face-centered cubic Hg (space group Fm3̄m) by optB88-vdW → volume per atom 30.6 A^3/atom; vs measured: Hg (P21/c): volume = 45.13 Å³/atom (diffraction)
Ge2As2Te5 (space group P-3m1), +0.5% uniaxial strain along [11-20] by rev-vdW-DF2 → average transverse strain -0.155 %
rhombohedral Zn₂SnGeO₆ (space group R3), -1.2% biaxial strain parallel to (0001) by optB88-vdW → theoretical lowest direct band-gap energy E_dir 1.675 eV
rhombohedral Co₃NiCu (space group R3m), under uniaxial strain of -1.6% in the [0001] direction by SevenNet-0 (machine-learned potential) → E_strain 1.955 meV per atom, uniaxial stress (tension positive) -3.505 GPa
trigonal Ti₃V₃Al₂C₄ (space group P3m1) by MACE-MPA-0 (machine-learned potential) → enthalpy of formation -0.68 eV per atom
trigonal InGa₂N₃ (space group P3m1), +3% biaxial strain parallel to (0001) by PBEsol → a-axis lattice constant 3.392 Å, lattice constant c 15.95 Å, ρ 6.191 g/cm^3, mean nearest-neighbor separation 1.995 Å, shortest In–neighbor distance in the first coordination shell 2.107 Å, maximum first-shell In–neighbour separation r_max 2.184 Å
trigonal HfMoN₂ (space group P3̄m1), -3% biaxial strain parallel to (101̄0) by PBE → volume per atom 10.6 A^3/atom
HfTi3O8 (space group Cmmm) by optB88-vdW → hole eff. mass (directional harmonic avg.) 2.546 m₀
GaN, +0.5% biaxial strain parallel to (0001) by r²SCAN → volume per atom 11.8 A^3/atom; vs measured: unstrained GaN (P63mc): volume = 11.52 Å³/atom (diffraction)
rhombohedral KLiNb₂Se₆ (space group R32) by PBE → volume per atom 24.9 A^3/atom
rhombohedral PbSiC₂ (space group R3m) by PET-OMat-S (machine-learned potential) (remark: without LO-TO splitting) → highest-frequency Γ mode without LO–TO splitting 774 cm⁻¹
orthorhombic TaTiSi₂ (space group Cmmm) by LDA → enthalpy of formation -0.45 eV per atom
HfTiI8 (space group P2), -0.5% uniaxial strain along [010] by PBE+D3(BJ) → volume per atom 38.0 A^3/atom
HfSnS4 (space group Pc) by PBE → theoretical bandgap 0.39 eV
monoclinic CSi₇ (space group Pm) by PET-OMAD-S (machine-learned potential) → bulk modulus B0 102 GPa
MgNi4S6 (space group R-3), -1.5% uniaxial strain along [0001] by PBEsol → DOS near EF (about ±0.4 eV) 0.582 states/eV per atom, E_strain 1.158 meV per atom, uniaxial stress (tension positive) -1.643 GPa
Ga3Al5N3As5 (space group Cm) by PBEsol → shortest Ga–neighbor distance in the first coordination shell 1.939 Å, maximum first-shell Ga–neighbour separation r_max 2.606 Å
B2 CoFe by PBEsol → DOS near EF (about ±0.2 eV) 0.825 states/eV per atom, Fermi velocity averaged over the Fermi surface 3.618 10⁵ m/s, spin polarization around the Fermi energy -62.20 %, GH 98.41 GPa, aggregate Young's modulus Y (VRH) 256.1 GPa, C11 289.6 GPa
trigonal TaMoS₂Se₂ (space group P3m1), external pressure of 4.5 GPa by PBE+D3(BJ) → volume per atom 18.0 A^3/atom
trigonal NbBiI (space group P3m1) by LDA → enthalpy of formation -0.20 eV per atom
YAu2 (space group I4/mmm) by r²SCAN → DOS near EF (about ±0.2 eV) 0.346 states/eV per atom, Fermi velocity averaged over the Fermi surface 6.866 10⁵ m/s
trigonal PbZnS₂ (space group P3m1) by PBE (remark: without LO-TO splitting) → highest-frequency Γ mode without LO–TO splitting 290 cm⁻¹
trigonal ordered Hf₀.₅Ti₀.₅S₂ (space group P3̄m1), [0001] axis strained by +2.4%, remaining dimensions unchanged by GW (G0W0@PBE) → theoretical bandgap 1.14 eV
SiTeO4 (space group Cmmm) by r²SCAN → conduction-band effective mass 0.96 m₀
tetragonal ThFe₄Al₈ (space group I4/mmm), under uniaxial strain of +1.5% in the [110] direction by PBEsol → theoretical bandgap 0.00 eV
trigonal Ga₂NP (space group P3m1), under uniaxial strain of +1.5% in the [112̄0] direction by PET-OMat-S (machine-learned potential) → E_strain 1.647 meV per atom, uniaxial stress (tension positive) 2.158 GPa
trigonal ordered AlP₀.₅As₀.₅ (space group P3m1) by GW (G0W0@LDA) → theoretical lowest direct band-gap energy E_dir 2.536 eV
orthorhombic ordered W₅Ge₀.₅Si₂.₅ (space group Fmm2) by PBEsol → maximum first-shell Si–neighbour separation r_max 2.832 Å
tetragonal ordered W₀.₅Mo₀.₅O₃ (space group P4/mmm), external pressure of 4 GPa by PBE (remark: doubtful) → DOS near EF (about ±0.2 eV) 0.061 states/eV per atom
cubic CsPbF3 (space group Pm-3m), -1.5% biaxial strain in the (001) plane by HSE06@PBE → theoretical bandgap 3.77 eV
rhombohedral ordered Ga₀.₅Al₀.₅P (space group R3m), +1.5% biaxial strain parallel to (0001) by MACE-MPA-0 (machine-learned potential) → E_strain 5.354 meV per atom, mean in-plane normal stress in the tension-positive convention 2.697 GPa
VWMoSi6 (space group Fmm2) by PBEsol → DOS near EF (about ±0.2 eV) 0.331 states/eV per atom